First-principles data

CHGNet 0.3.0+D3(BJ) (machine-learned potential) gives trigonal Al3AsNP (P3m1) (-2.4% biaxial strain in the (0001) plane) (remark: doubtful: it relaxed to a cell whose proportions differ from the given one's by over 8%) a cell volume per atom of 16.4 Å³ per atom. DFT-PBE gives monoclinic Li5O5Ta (C2/m) a ΔEf of -2.37 eV per atom. In the lab, unstrained Sr2YNbO6 (P21/c) shows a band gap of 3.9 eV (powder, diffuse reflectance). DFT-PBE gives Sr2YNbO6 (P4/mmm) (on the lattice of Sr2ScNbO6) a calculated VBM–CBM gap of 0.00 eV. DFT-PBEsol predicts that orthorhombic Ge2N2O (Cmc2_1) (remark: without LO-TO splitting) has a maximum zone-center phonon frequency (no LO-TO splitting) of 882 cm⁻¹. AM05 predicts that orthorhombic ordered Si0.5Ge0.5 (Pnma) (+2% uniaxial strain along [010]) (remark: doubtful: the gap is so narrow that the bands may be crossed or inverted) has a calculated lowest direct bandgap of 0.062 eV. GLLB-SC gives SnGeO4 (Cmmm) (+2% uniaxial strain along [001]) a calculated lowest direct bandgap of 2.275 eV. DFT-PBE predicts that AlBN2 (Cm) (-0.5% biaxial strain in the (001) plane) has a CBM effective mass of 0.76 m_e. DFT-PBEsol gives trigonal ordered Ga0.375Al0.625N (P3m1) (P3m1 order with 38% unlike pairs) a density of 4.381 g/cc, a mean distance to the closest neighbouring atom of 1.905 Å, a unit-cell parameter a of 3.138 Å and a c-axis length of 20.27 Å.